DFT results

[PBEsol] DyLaNi2C4 (space group Amm2): unit-cell parameter a = 7.491 angstrom, b-axis length = 4.509 angstrom, lattice parameter c = 5.970 angstrom, theoretical density = 7.688 g cm⁻³, average nearest-neighbour interatomic distance = 1.837 angstrom, minimum first-shell distance around Ni = 1.934 angstrom
[r2SCAN] CaTiMoO6 (space group P312), +1% strain applied along the [0001] axis: unit-cell parameter a = 5.116 angstrom, lattice parameter c = 5.050 angstrom, theoretical density = 4.061 g cm⁻³, average nearest-neighbour interatomic distance = 1.974 angstrom, minimum first-shell distance around Mo = 1.916 angstrom, longest Mo–X distance (X = first-shell neighbor) = 1.916 angstrom
[PBE] karrooite (MgTi2O5) (space group Cmcm), +1.5% biaxial strain in the (001) plane: unit-cell parameter a = 3.811 angstrom, b-axis length = 9.961 angstrom, lattice parameter c = 10.01 angstrom, theoretical density = 3.498 g cm⁻³, average nearest-neighbour interatomic distance = 1.916 angstrom, minimum first-shell distance around O = 1.829 angstrom [measured: MgTi2O5 (Cmcm): a = 3.745, b = 9.749, c = 9.991 Å (powder XRD, on the paper's own axes); unstrained MgTi2O5 (Cmcm): density 3.66 g/cm³]
[PBE] RuNiAl2 (space group P4mm), +1% uniaxial strain along [001]: unit-cell parameter a = 2.991 angstrom, lattice parameter c = 17.38 angstrom, theoretical density = 6.851 g cm⁻³, average nearest-neighbour interatomic distance = 2.546 angstrom, minimum first-shell distance around Ru = 2.542 angstrom, longest Ru–X distance (X = first-shell neighbor) = 3.080 angstrom
[PBEsol] YVO3 (space group Imma): unit-cell parameter a = 5.362 angstrom, b-axis length = 7.682 angstrom, lattice parameter c = 5.360 angstrom, theoretical density = 5.651 g cm⁻³, average nearest-neighbour interatomic distance = 2.019 angstrom, minimum first-shell distance around O = 1.960 angstrom
[PBE] ScPb2NbO6 (space group Pmm2): unit-cell parameter a = 4.006 angstrom, b-axis length = 8.083 angstrom, lattice parameter c = 4.485 angstrom, theoretical density = 7.413 g cm⁻³, average nearest-neighbour interatomic distance = 2.038 angstrom, minimum first-shell distance around Sc = 1.983 angstrom
[PBE] LuAlO3 (space group C2/m), under 2 GPa pressure: unit-cell parameter a = 11.27 angstrom, b-axis length = 3.125 angstrom, lattice parameter c = 6.769 angstrom, theoretical density = 7.191 g cm⁻³, average nearest-neighbour interatomic distance = 1.958 angstrom, minimum first-shell distance around O = 1.784 angstrom [measured: LuAlO3 (perovskite, Pnma) at ambient pressure: density 8.34 g/cm³ (single crystal)]
[PBE] BiSb3S6, nanosheet: unit-cell parameter a = 3.864 angstrom, b-axis length = 20.39 angstrom, average nearest-neighbour interatomic distance = 2.515 angstrom, geometric thickness (center to center of the outermost atoms) = 6.068 angstrom, minimum first-shell distance around Sb = 2.439 angstrom, longest Sb–X distance (X = first-shell neighbor) = 2.887 angstrom
[PBEsol] Hg6Si2O7 (space group C2/m), -1% biaxial strain in the (010) plane: unit-cell parameter a = 11.72 angstrom, b-axis length = 7.748 angstrom, lattice parameter c = 5.967 angstrom, theoretical density = 9.015 g cm⁻³, average nearest-neighbour interatomic distance = 1.836 angstrom, minimum first-shell distance around Hg = 2.129 angstrom [measured: Hg6Si2O7 (C2/m): a = 11.725, b = 7.698, c = 5.967 Å (Guinier X-ray powder diffraction, on the paper's own axes); unstrained Hg6Si2O7 (edgarbaileyite, C2/m): density 9.4 g/cm³ (directly measured)]
[r2SCAN] Hf2Ti3NbN6 (space group C2/m), biaxially strained by +1% in the (001) plane: unit-cell parameter a = 16.22 angstrom, b-axis length = 3.131 angstrom, lattice parameter c = 5.324 angstrom, theoretical density = 8.824 g cm⁻³, average nearest-neighbour interatomic distance = 2.164 angstrom, minimum first-shell distance around Hf = 2.145 angstrom
[PBEsol] Ru3Sb4 (space group C2/m), +1.5% strain applied along the [010] axis: unit-cell parameter a = 12.42 angstrom, b-axis length = 4.163 angstrom, lattice parameter c = 5.486 angstrom, theoretical density = 9.568 g cm⁻³, average nearest-neighbour interatomic distance = 2.637 angstrom, minimum first-shell distance around Sb = 2.587 angstrom
[PBEsol] Mn6InGaC2 (space group Fm-3m), ferromagnetic: unit-cell parameter a = 7.625 angstrom, theoretical density = 8.064 g cm⁻³, average nearest-neighbour interatomic distance = 2.064 angstrom